Benchmark for Li2HgP4O12 (P21/c)

### Volume
| source | value | notes |
|---|---|---|
| r²SCAN | 11.93 Å³/atom | calculated |
| lab | 11.84 Å³/atom | diffraction |